aluminum nitride, biaxially strained by -1.6% in the (10$\bar{1}$0) plane / r²SCAN+D3(BJ) / theoretical band gap 5.08 eV; vs observed: unstrained AlN (hexagonal, P63mc): band gap 6.28 eV (0 K)
lead zirconate [Amm2], biaxially strained by -1.5% in the (100) plane / HSE06@PBE / theoretical band gap 3.65 eV
high-temperature tetragonal niobium oxyphosphate, [001]–[100] shear strain: +2.25% / DFT-PBE / theoretical band gap 3.26 eV
cubic perovskite lead metastannate [Pm$\bar{3}$m] / HSE06@PBE / theoretical band gap 3.15 eV; vs observed: PbSnO3 (Fd-3m): band gap 2.8 eV (powder, UV-vis diffuse reflectance)
barium sulfide [P6$_3$/mmc] / WC / theoretical band gap 2.26 eV; vs observed: BaS (Fm-3m): band gap 3.88 eV
Sc3TaO7 [C2221], +2% biaxial strain in the (001) plane / revTPSS / theoretical band gap 3.48 eV
MgCdTe2 [I-42d], +1% uniaxial strain along [001] / DFT-PBE / theoretical band gap 1.43 eV
Ga$_5$InN$_6$ [P$\bar{3}$m1], in the unit cell of Sc$_5$InN$_6$ / DFT-PBEsol / theoretical band gap 0.00 eV
ZrTiCo$_2$Bi$_2$ [P$\bar{4}$m2], in the unit cell of ZrTiCo$_2$Sb$_2$ / GW (G0W0@PBE) / theoretical band gap 1.06 eV
beta-copper(I) tetraiodomercurate(II) [I$\bar{4}$2m] / PBEsol0 / theoretical band gap 2.12 eV; vs observed: Cu2HgI4 (I-42m): band gap 1.96 eV (film, optical measurement)
2H-copper aluminum oxide / DFT-HSE06 / theoretical band gap 3.52 eV
LaLuAl$_2$O$_6$ [R32], -1% axial strain in the [0001] direction / DFT-PBEsol / theoretical band gap 4.80 eV
CuPd$_2$AuSn$_2$ [P$\bar{3}$m1] / DFT-PBE / theoretical band gap 0.00 eV
Ti2Se2STe [P3m1], at 8 GPa / DFT (LDA) / theoretical band gap 0.00 eV
ZrSi2N4 [Cc], on the lattice of GeSi2N4 / DFT-PBE / theoretical band gap 1.82 eV
InScN2 [P-4m2], +1% biaxial strain in the (001) plane / PBE0 / theoretical band gap 3.08 eV